Calculated properties

Crystal	Space group	System	measured	Theory	Remark	Result
PtZnIn	F-43m	(110) surface, 10.9 Å film	-	HSE06	-	work function 4.3 eV
Nb4NiInC2	P-6m2	(11-20) surface, 7.8 Å film	-	HISS	-	work function 3.5 eV
orthorhombic LaRhNiAl2	Cmme, #67	-	-	BLYP	-	electronic DOS in a window of about ±0.4 eV centered on the Fermi energy 0.656 states/eV per atom
orthorhombic Nb2B3	Cmcm, #63	niobium-site zirconium (7-fold site), doped with 12.5% zirconium	-	HSE06	-	electronic DOS in a window of about ±0.4 eV centered on the Fermi energy 0.234 states/eV per atom
tetragonal BaRhGe3	I4mm, #107	(100)-oriented surface, 9.0 Å thick film	-	MACE-MPA-0 (machine-learned potential)	-	E_surf 0.7 J m-2
orthorhombic Mg5VRh6	Cmmm, #65	(010)-oriented surface, 12.9 Å thick film	-	PET-MAD-S 1.6 (machine-learned potential)	-	E_surf 1.6 J m-2
Nb2Sn2S7Se	P3m1	neutral S-on-Sn antisite (site 2 of 2), 36-atom cell	-	r²SCAN+D3(BJ)	-	mean outward NN displacement Δr around the defect -0.106 Å; largest host-atom relaxation distance 0.114 Å
hexagonal MnBr2	P63mc, #186	two-dimensional crystal, thickness of 2 layers	-	HSE06	-	magnetization M 1.7 μ_B/atom
hexagonal YCuZn	P-62m, #189	(10-10)-oriented surface, 12.2 Å thick film	-	vdW-DF2	-	work function 3.6 eV
monoclinic MgHg5SeTe5	Cm, #8	mercury-site thallium (site 4 of 5), doped with 5% thallium	-	r2SCAN	-	cell parameter a 19.96 Å; unit cell dimension b 4.615 Å; c-axis length 9.205 Å; ⟨d_NN⟩ (dopant site, 4-fold coordination) 2.963 Å; lattice volume change on a per-atom basis 0.891 %
Y3ScIn4	-	slab cut parallel to the (110) plane, thickness ≈ 10 Å	-	LDA	-	electronic DOS in a window of about ±0.2 eV centered on the Fermi energy 0.869 states/eV per atom
trigonal Sc2Pd3Al	P-3m1, #164	neutral scandium-on-palladium antisite (next to 3 Al, 6 Pd and 5 Sc), vs. pure elements, 48 atoms/cell	-	r²SCAN+SOC	doubtful: it includes the strain energy of another functional's geometry	defect formation enthalpy ΔH_f 2.1 eV
ZrCl2	Fmm2	-	ZrCl2 (R3m): volume 21.33 Å³/atom (diffraction)	rVV10	-	V/N 22 Å^3/atom
tetragonal V3Ni2	I4/mmm, #139	-	-	MACE-MPA-0 (machine-learned potential)	-	formation enthalpy -0.1 eV atom⁻¹
rhombohedral Hf2AsP	R-3m, #166	(10-10)-oriented surface, 4.3 Å thick film	-	MACE-MPA-0 (machine-learned potential)	-	E_surf 1.3 J m-2
MnNi3Ga	-	slab cut parallel to the (110) plane, ≈8-Å-thick layer, indices in the ordered crystal's lattice basis	-	PBEsol	-	magnetization M 0.8 μ_B/atom
orthorhombic Na4LiI5	Immm, #71	(100)-oriented surface, 8.9 Å thick film	-	WC	-	ionization potential (IP) 5.6 eV
Ta2Rh5Ni	Pbam	Fe substituting for Ni, 1 in 4	-	r²SCAN+rVV10	-	electronic DOS in a window of about ±0.4 eV centered on the Fermi energy 0.571 states/eV per atom; electron spin polarization in an energy window around E_F 3.93 %; largest on-site spin moment 2.838 Bohr magnetons
rhombohedral Cd4ZnS5	R3m, #160	-	-	r2SCAN	-	formation enthalpy -0.8 eV atom⁻¹
rhombohedral Al6Ge5	R-3c, #167	aluminum-site zinc, 1 out of 24	-	PBEsol	-	calculated max. energy gap near E_F 0.304 eV; calculated energy gap between occupied and unoccupied states 0.000 eV
trigonal KNaCu2Te2	P-3m1, #164	-	-	PBEsol+D3(BJ)	-	effective mass of electrons 0.09 m_0
tetragonal TiMn2Al	P4/mmm, #123	manganese-site rhenium, 1 out of 16	-	PBEsol	-	electronic DOS in a window of about ±0.4 eV centered on the Fermi energy 0.728 states/eV per atom; electron spin polarization in an energy window around E_F -48.47 %; total spin magnetic moment of the cell 22.53 Bohr magnetons; largest on-site spin moment 1.864 Bohr magnetons
tetragonal BaCaPt	P4/nmm, #129	(100)-oriented surface, 4.7 Å thick film	-	HSE06	doubtful: it includes the strain energy of another functional's geometry	E_surf 0.3 J m-2
rhombohedral LuGaB2O6	R-3, #148	-	-	r2SCAN	-	calculated max. energy gap near E_F 5.646 eV; calculated energy gap between occupied and unoccupied states 5.646 eV
tetragonal Y8CuAu5Zn2	I4/mmm, #139	-	-	PBEsol	-	formation enthalpy -0.7 eV atom⁻¹
SrAuZnGa2	I-4m2	neutral H interstitial, 25-atom cell, from the pure elements	-	r2SCAN	-	defect formation enthalpy ΔH_f 0.1 eV
tetragonal Pd8Sn	I4/mmm, #139	(110)-oriented surface, 5.9 Å thick film	-	TM	-	work function 5.0 eV
trigonal KCaSbI6	P312, #149	(11-20)-oriented surface, 15.7 Å thick film	-	AM05	-	ionization potential (IP) 6.0 eV
Bi4Si3O12	I-43d	Se substituting for Si, 1 in 6	undoped Bi4Si3O12 (I-43d): optical gap 4.35 eV (single crystal, transmission cut-off wavelength)	HSE06	-	calculated max. energy gap near E_F 3.986 eV; calculated energy gap between occupied and unoccupied states 3.986 eV
cubic TaMnFeSn	F-43m, #216	(110)-oriented surface, 12.9 Å thick film	-	PBEsol	-	largest on-site spin moment 2.903 Bohr magnetons
tetragonal TaW6Mo	P4/mmm, #123	tantalum-site hafnium, 1 out of 4	-	r²SCAN+SOC	-	electronic DOS in a window of about ±0.4 eV centered on the Fermi energy 0.369 states/eV per atom
tetragonal WCr8	I4/mmm, #139	(110)-oriented surface, 12.1 Å thick film	-	PBEsol	-	electronic DOS in a window of about ±0.2 eV centered on the Fermi energy 0.944 states/eV per atom